compound  symmetry  method  remark  result  measured
monoclinic chromium(III) chloride  -  r2SCAN+rVV10  the magnetic order is undecided  max. atomic moment 2.70 μB; saturation magnetisation μ_0M_s 0.39 T; ferromagnetic stabilization energy relative to the lowest competing magnetic order 0.0 meV per magnetic atom  CrCl3 (R-3): ordered moment 2.86 μB (for Cr, at 5.5 K, by neutron diffraction, on a single crystal); CrCl3 (phase not stated): saturation magnetisation 0.387 T
RhRuO4  I41md  r2SCAN meta-GGA  -  max. atomic moment 0.60 μB; saturation magnetisation μ_0M_s 0.00 T; absolute spin polarisation at the Fermi level 0.0 %; ferromagnetic stabilization energy relative to the lowest competing magnetic order -21.3 meV per magnetic atom  -
monoclinic Rb3Fe2S4  P21/m, no. 11  r2SCAN meta-GGA  -  max. atomic moment 3.40 μB; saturation magnetisation μ_0M_s 0.00 T; ferromagnetic stabilization energy relative to the lowest competing magnetic order -156 meV per magnetic atom  -
tetragonal CsWCl4  P4/mmm, no. 123  r2SCAN+U+rVV10  -  max. atomic moment 1.87 μB; saturation magnetisation μ_0M_s 0.00 T; ferromagnetic stabilization energy relative to the lowest competing magnetic order -116.9 meV per magnetic atom  -
tetragonal K2Ti2Sb2O  I4/mmm, no. 139  r2SCAN meta-GGA  -  max. atomic moment 0.57 μB; saturation magnetisation μ_0M_s 0.00 T; absolute spin polarisation at the Fermi level 0.0 %; ferromagnetic stabilization energy relative to the lowest competing magnetic order -15 meV per magnetic atom  -
Y2Ti5GaGe2  I4/mmm  DFT (PBE)  -  max. atomic moment 0.11 μB; saturation magnetisation μ_0M_s 0.05 T; absolute spin polarisation at the Fermi level 6 %; ferromagnetic stabilization energy relative to the lowest competing magnetic order 6 meV per magnetic atom  -
hexagonal RbEuGdF6  P-6, no. 174  DFT (PBE)  -  max. atomic moment 6.70 μB; saturation magnetisation μ_0M_s 0.00 T; ferromagnetic stabilization energy relative to the lowest competing magnetic order -6 meV per magnetic atom  -
monoclinic Nb3Se2I4  Cc, no. 9  r2SCAN+rVV10  -  max. atomic moment 0.48 μB; saturation magnetisation μ_0M_s 0.00 T; ferromagnetic stabilization energy relative to the lowest competing magnetic order -7.3 meV per magnetic atom  -
cubic NbCo2Be  Fm-3m, no. 225  r2SCAN meta-GGA  -  max. atomic moment 1.20 μB; saturation magnetisation μ_0M_s 0.00 T; absolute spin polarisation at the Fermi level 0.0 %; ferromagnetic stabilization energy relative to the lowest competing magnetic order -61.6 meV per magnetic atom  -
CsMnCrSe2  I-4m2  r2SCAN meta-GGA  -  max. atomic moment 4.03 μB; saturation magnetisation μ_0M_s 0.00 T; ferromagnetic stabilization energy relative to the lowest competing magnetic order -542 meV per magnetic atom  -
monoclinic Cs4Mn3V4O15  C2/m, no. 12  r2SCAN+U  -  max. atomic moment 4.28 μB; saturation magnetisation μ_0M_s 0.00 T; ferromagnetic stabilization energy relative to the lowest competing magnetic order -2 meV per magnetic atom  -
orthorhombic vanadium(III) oxyfluoride (VOF)  Pmn21, no. 31  r2SCAN meta-GGA  -  max. atomic moment 1.52 μB; saturation magnetisation μ_0M_s 0.72 T; absolute spin polarisation at the Fermi level 100 %; ferromagnetic stabilization energy relative to the lowest competing magnetic order 4 meV per magnetic atom  -
CuCoF6  C2/m  r2SCAN+U  -  max. atomic moment 3.08 μB; saturation magnetisation μ_0M_s 0.00 T; ferromagnetic stabilization energy relative to the lowest competing magnetic order -211 meV per magnetic atom  -
rhombohedral gadolinium aluminate (GdAlO3)  R-3c, no. 167  DFT (PBE)  -  max. atomic moment 6.80 μB; saturation magnetisation μ_0M_s 0.00 T; ferromagnetic stabilization energy relative to the lowest competing magnetic order -4 meV per magnetic atom  GdAlO3 (Pnma): ordered moment 6.1 μB (for Gd, below 0.83 of the Néel temperature, neutron diffraction)
cubic MnCoP  F-43m, no. 216  DFT (PBE)  -  max. atomic moment 1.91 μB; saturation magnetisation μ_0M_s 0.00 T; absolute spin polarisation at the Fermi level 0.0 %; ferromagnetic stabilization energy relative to the lowest competing magnetic order -18.9 meV per magnetic atom  MnCoP (Pnma): saturation moment per atom 1.01 μB (powder, magnetization)
tetragonal Sr3Re2O7  I4/mmm, no. 139  r2SCAN+rVV10  -  max. atomic moment 1.13 μB; saturation magnetisation μ_0M_s 0.00 T; ferromagnetic stabilization energy relative to the lowest competing magnetic order -420 meV per magnetic atom  -
trigonal Na2NpF6  P321, no. 150  r2SCAN+rVV10  the magnetic order is undecided  max. atomic moment 2.58 μB; saturation magnetisation μ_0M_s 0.32 T; ferromagnetic stabilization energy relative to the lowest competing magnetic order 0.0 meV per magnetic atom  -
rhombohedral Cs2NiMnF6  R-3m, no. 166  r2SCAN meta-GGA  -  max. atomic moment 4.20 μB; saturation magnetisation μ_0M_s 0.36 T; ferromagnetic stabilization energy relative to the lowest competing magnetic order -41 meV per magnetic atom  saturation moment per atom 0.24 μB (12R)
triclinic RbCrI3  P-1, no. 2  r2SCAN meta-GGA  -  max. atomic moment 3.71 μB; saturation magnetisation μ_0M_s 0.00 T; ferromagnetic stabilization energy relative to the lowest competing magnetic order -4 meV per magnetic atom  -
rhombohedral NaMnCrCl6  R3, no. 146  r2SCAN meta-GGA  -  max. atomic moment 4.39 μB; saturation magnetisation μ_0M_s 0.46 T; ferromagnetic stabilization energy relative to the lowest competing magnetic order 10 meV per magnetic atom  -
TiRuO4  P21/c  r2SCAN+U  -  max. atomic moment 0.98 μB; saturation magnetisation μ_0M_s 0.00 T; ferromagnetic stabilization energy relative to the lowest competing magnetic order -166.4 meV per magnetic atom  -
Cr3Si-type V3Au  -  DFT (PBEsol)  the magnetic order is undecided  max. atomic moment 0.15 μB; saturation magnetisation μ_0M_s 0.13 T; absolute spin polarisation at the Fermi level 3 %; ferromagnetic stabilization energy relative to the lowest competing magnetic order 1 meV per magnetic atom  -
tetragonal NiRe2O6  P42/mnm, no. 136  r2SCAN meta-GGA  -  max. atomic moment 1.40 μB; absolute spin polarisation at the Fermi level 13 %  -
rhombohedral GdHBr  R3m, no. 160  r2SCAN+rVV10  -  max. atomic moment 7.05 μB; saturation magnetisation μ_0M_s 1.55 T; ferromagnetic stabilization energy relative to the lowest competing magnetic order 10 meV per magnetic atom  -
trigonal LiMn2SbO6  P312, no. 149  r2SCAN meta-GGA  -  max. atomic moment 4.08 μB; saturation magnetisation μ_0M_s 0.22 T; ferromagnetic stabilization energy relative to the lowest competing magnetic order -42 meV per magnetic atom  -
cubic UPt4Hg  F-43m, no. 216  DFT (PBE)  -  max. atomic moment 1.86 μB; saturation magnetisation μ_0M_s 0.00 T; absolute spin polarisation at the Fermi level 0.0 %; ferromagnetic stabilization energy relative to the lowest competing magnetic order -4 meV per magnetic atom  -
BaLa2NiO5  I4/mcm  DFT (PBE)  -  max. atomic moment 1.35 μB; saturation magnetisation μ_0M_s 0.00 T; ferromagnetic stabilization energy relative to the lowest competing magnetic order -1 meV per magnetic atom  -
cubic Pb2VCl6  Fm-3m, no. 225  DFT (PBE)  -  max. atomic moment 2.06 μB; saturation magnetisation μ_0M_s 0.00 T; absolute spin polarisation at the Fermi level 0.0 %; ferromagnetic stabilization energy relative to the lowest competing magnetic order -10 meV per magnetic atom  -
orthorhombic titanium tribromide (TiBr3)  Cmcm, no. 63  r2SCAN+U+rVV10  the magnetic order is undecided  max. atomic moment 0.90 μB; saturation magnetisation μ_0M_s 0.10 T; ferromagnetic stabilization energy relative to the lowest competing magnetic order 0.0 meV per magnetic atom  -
triclinic Cu3Mn2O3F3  P1, no. 1  r2SCAN meta-GGA  -  max. atomic moment 3.22 μB; saturation magnetisation μ_0M_s 0.00 T; ferromagnetic stabilization energy relative to the lowest competing magnetic order -31 meV per magnetic atom  -
tetragonal FeCoNiP  I-4, no. 82  r2SCAN meta-GGA  -  max. atomic moment 2.76 μB; saturation magnetisation μ_0M_s 1.02 T; absolute spin polarisation at the Fermi level 23 %; ferromagnetic stabilization energy relative to the lowest competing magnetic order 29 meV per magnetic atom  -
cubic ScVF6  Fm-3m, no. 225  r2SCAN meta-GGA  -  max. atomic moment 1.52 μB; saturation magnetisation μ_0M_s 0.00 T  -